formula & symmetry & case & method & remark & result & expt. \\
\hline
In5P3AsSb & R3m & - & PET-MAD-S 1.6 (machine-learned potential) & - & compression modulus 58 GPa & - \\
PtTiSi$_{2}$ & Pmn2$_{1}$ & (100) surface plane, 4.0 Å thick film & DFT (PBE) & - & density of electronic states g(E) within roughly 0.2 eV on either side of the Fermi level 0.602 states/eV per atom & - \\
α-PtTi & - & (100) surface plane, 4.6 Å thick film & DFT (PBE) & - & density of electronic states g(E) within roughly 0.2 eV on either side of the Fermi level 1.559 states/eV per atom & - \\
Nb$_{2}$CN & Imm2 & S-for-N substitution, x_S = 25% & LDA (VWN) & - & density of electronic states g(E) within roughly 0.4 eV on either side of the Fermi level 0.460 states/eV per atom & - \\
Pb2Si4C5Ge & Pm & - & revTPSS & - & density of electronic states g(E) within roughly 0.4 eV on either side of the Fermi level 0.142 states/eV per atom & - \\
Sn$_{2}$Au$_{3}$Ni$_{3}$ & R-3m & Zn-for-Au substitution (8-fold site), x_Zn = 16.7% & vdW-DF-cx & - & density of electronic states g(E) within roughly 0.4 eV on either side of the Fermi level 0.471 states/eV per atom & - \\
Co$_{2}$GeSi & P2$_{1}$ & neutral Si vacancy (next to 7 Co, 5 Ge and 1 Si), periodic cell with 32 atoms & DFT (PBEsol) & doubtful: the moment doesn't fit the electron count, so bands are partly filled on this k-mesh & total spin moment per cell 3.466 μB; max. atomic spin moment m$_{s}$ 0.345 μB & - \\
CoScSi & Pnma & (010) surface plane, 6.0 Å thick film & DFT (PBE) & - & average distance from each atom to its closest neighbor 2.405 Å; film thickness measured between the outermost atomic centers 3.926 Å; shortest interatomic distance d$_{min}$ 2.282 Å & - \\
SrBiS2F & - & sheet & SCAN & - & VBM depth below vacuum 5.32 eV & - \\
NaK$_{4}$Cl$_{5}$ & C2/m & (100) surface plane, 19.1 Å thick film & DFT-LDA & - & surface energy per unit area 0.53 J m-2 & - \\
W$_{2}$SeTe$_{3}$ & Pm & isolated sheet, thickness of 2 layers & vdW-DF-cx & doubtful & vacuum work function 4.81 eV & - \\
AgLi & R-3m & - & DFT (PBE) & - & density of electronic states g(E) within roughly 0.2 eV on either side of the Fermi level 0.330 states/eV per atom; mean Fermi velocity ⟨v$_{F}$⟩ 10.14 10⁵ m/s & - \\
Cu$_{4}$Co & C2/m & - & EAM (force field) & - & Voigt–Reuss–Hill shear modulus 53.30 GPa; Hill Young's modulus E$_{H}$ 140.9 GPa & - \\
GaIn$_{2}$AsSb$_{2}$ & Pm & neutral antisite Ga on the As sublattice (next to 4 In), 24-atom cell, μ$_{i}$ = μ$_{i}$(pure element) & rSCAN & doubtful: it includes the strain energy of another functional's geometry & defect formation energy 1.60 eV & - \\
Pt3PdSb8 & R-3 & - & revTPSS & - & calculated E$_{g}$ 0.00 eV & - \\
Ga$_{5}$P$_{4}$As & R3m & (11-20) surface plane, 5.9 Å thick film & DFT (PBE) & - & average distance from each atom to its closest neighbor 2.374 Å; film thickness measured between the outermost atomic centers 4.587 Å; shortest interatomic distance d$_{min}$ 2.343 Å & - \\
ZnCdSe$_{2}$ & Cm & (010) surface plane, 4.1 Å thick film & DFT (PBEsol) & - & average distance from each atom to its closest neighbor 2.422 Å; film thickness measured between the outermost atomic centers 2.978 Å; shortest interatomic distance d$_{min}$ 2.365 Å & - \\
rhombohedral cadmium titanate & - & - & DFT (PBE) & - & calculated widest gap in the density of states around E$_{F}$ 3.057 eV; calculated energy of the lowest unoccupied state relative to the highest occupied state 3.057 eV & CdTiO3 (R-3): band gap = 3.98 eV (film, 125.07 nm, UV-Vis transmission) \\
ZrSn2S6 & - & P substituting for S (next to 1 Sn and 2 Zr) in a sheet, 16.7% P & DFT (r2SCAN) & - & lattice constant a 3.628 Å; cell length b 19.11 Å; geometric thickness (center to center of the outermost atoms) 3.111 Å; ⟨d⟩ from the doped site to its 3 NNs 2.654 Å; change in the in-plane area per atom -1.690 % & - \\
GeSi7 & P3m1 & Sn substituting for Ge, 1 in 4 & DFT (r2SCAN) & - & substitutional energy 0.72 eV & - \\
rock salt silver chloride & Fm-3m & - & GFN1-xTB (tight binding) & - & polycrystalline longitudinal elastic wave velocity v$_{l}$ 3.703 km/s; shear sound speed (polycrystalline) 1.276 km/s; θ$_{D}$^el 154.9 K & longitudinal speed of sound = 3.114 km/s (rock salt, 295 K, Hill average of single-crystal elastic constants, ultrasonic pulse), transverse speed of sound = 1.194 km/s (rock salt, 293 K, Hill average of single-crystal constants, ultrasonic pulse), Debye temperature = 180 K (calorimetric, fit at T near theta/2) \\
Al$_{8}$Cu$_{4}$Ni$_{2}$RuIr & Immm & - & WC & doubtful: it includes the strain energy of another functional's geometry & ΔH$_{f}$ -0.48 eV per atom & - \\
hexagonal SnNi$_{3}$ & - & - & DFT (PBE) & - & volume per atom 13.2 Å^3/atom & volume = 12.89 Å³/atom (diffraction) \\
tetragonal chromium monoboride & - & - & revPBE & - & volume per atom 8.4 Å^3/atom & CrB (Cmcm): volume = 8.55 Å³/atom (diffraction) \\